{"formula": "Zn2MgO3", "sg": "Imm2", "xc": "mTASK", "theoretical smallest direct gap [eV]": 3.084, "lab value": "Zn2MgO3 (alloy, P63mc): band gap 3.99 eV (film, optical transmission)"}
{"formula": "TaZrScO6", "sg": "P42nm", "xc": "LMBJ", "theoretical band gap [eV]": 4.69}
{"formula": "AlCa3O4F", "sg": "I4/mcm", "xc": "SevenNet-0+D3(BJ) (machine-learned potential)", "remark": "without LO-TO splitting", "top optical phonon [cm⁻¹]": 778}
{"formula": "ordered Ga0.5In0.5As0.25Sb0.75", "sg": "R3m", "xc": "DFT (PBEsol)", "remark": "without LO-TO splitting", "top optical phonon [cm⁻¹]": 213}
{"formula": "A15 V3Ge", "sg": "Pm-3n", "case": "+2.4% uniaxial strain along [110], other dimensions held", "xc": "WC", "density of states within about 0.2 eV of the Fermi level [states/eV per atom]": 1.536}
{"formula": "LaO2", "sg": "C2/m", "xc": "DFT (PBEsol)", "energy of formation [eV per atom]": -2.97}
{"formula": "SnPd5P", "sg": "P4/mmm", "xc": "DFT (PBEsol)", "resistivity at 300 K [μΩ cm]": 18.2}
{"formula": "SbAsO4", "sg": "I41md", "xc": "HSE06 hybrid DFT", "volume [Å³ per atom]": 12.4, "lab value": "SbAsO4 (P21/m): volume 14.65 Å³/atom (diffraction)"}
{"formula": "GePb2SiC3Sn", "sg": "P1", "xc": "PET-OMat-S (machine-learned potential)", "bulk modulus [GPa]": 85}
{"formula": "Ru3TaGe2", "sg": "P4/mmm", "case": "uniaxial strain ε = +1.6% along [001]", "xc": "HSE06 hybrid DFT", "volume [Å³ per atom]": 14.2}
{"formula": "Sc6Zn2O", "sg": "Fm-3m", "case": "at the lattice parameters of Mg2Sc6O", "xc": "MACE-MPA-0 (machine-learned potential)", "remark": "without LO-TO splitting", "top optical phonon [cm⁻¹]": 291}
{"formula": "ordered La3P2Te0.5Se0.5", "sg": "C2/m", "xc": "optB86b-vdW", "remark": "doubtful: it includes the strain energy of another functional's geometry", "energy of formation [eV per atom]": -1.74}
{"formula": "MgCaSr2O4", "sg": "I-4m2", "xc": "PBEsol+D3(BJ)", "mean electron mass [electron masses]": 0.34}
{"formula": "Sn2PbHgTe4", "sg": "P2/m", "xc": "HSE06 hybrid DFT", "theoretical band gap [eV]": 0.00}
{"formula": "zinc-blende indium(III) antimonide", "xc": "PET-OMat-S (machine-learned potential)", "mean lattice thermal conductivity at 300 K [W/(m K)]": 10.91, "mean lattice thermal conductivity at 300 K with a single isotope of each element [W/(m K)]": 10.96, "lab value": "thermal conductivity 15.5 W/(m K)"}
{"formula": "PbSrS2", "sg": "P4/mmm", "xc": "DFT-LDA", "remark": "doubtful", "energy of mixing from PbS and SrS in the Fm-3m structure [meV/atom]": -16.65}
{"formula": "Ti6VMoC4", "sg": "R3m", "xc": "SevenNet-l3i5 (machine-learned potential)", "elastic constant C44 [GPa]": 63.66, "Poisson's ratio (Hill average)": 0.325, "longitudinal speed of sound in a polycrystal [km/s]": 7.212, "transverse speed of sound in a polycrystal [km/s]": 3.674, "elastic Debye temperature [K]": 524.1}
{"formula": "Cs2SeI4", "sg": "I4/mmm", "xc": "r2SCAN+D4", "energy of formation [eV per atom]": -1.21}
{"formula": "LaBaSi2Ge2", "sg": "P-3m1", "xc": "AM05", "remark": "doubtful: it includes the strain energy of another functional's geometry", "energy of formation [eV per atom]": -0.55}
{"formula": "ordered NaAl0.5Ga0.5Se2", "sg": "I-4", "xc": "DFT (PBEsol)", "highest zone-centre vibration of the computed cell [cm⁻¹]": 366.5, "energy of mixing from NaAlSe2 and NaGaSe2 in the I-42d structure [meV/atom]": 0.474, "hole mass (harmonic mean over directions) [m_e]": 0.507}
{"formula": "Hg5MgSe2Te4", "sg": "P3m1", "xc": "M05", "theoretical smallest direct gap [eV]": 1.036}
{"formula": "OsSc2Mg3", "sg": "P4/mmm", "xc": "AM05", "remark": "without LO-TO splitting", "top optical phonon [cm⁻¹]": 309}
{"formula": "ordered Mg0.5Zn0.5O", "sg": "C2/m", "xc": "HSEsol", "theoretical band gap [eV]": 3.93, "lab value": "Mg0.5Zn0.5O (alloy, P63mc): band gap 4.5 eV (film)"}
{"formula": "Ta4SiCN2", "sg": "Pmm2", "xc": "optB88-vdW", "remark": "doubtful: the average over energy may be far from the value at the Fermi level itself, and can even change the other way", "density of states within about 0.2 eV of the Fermi level [states/eV per atom]": 0.351}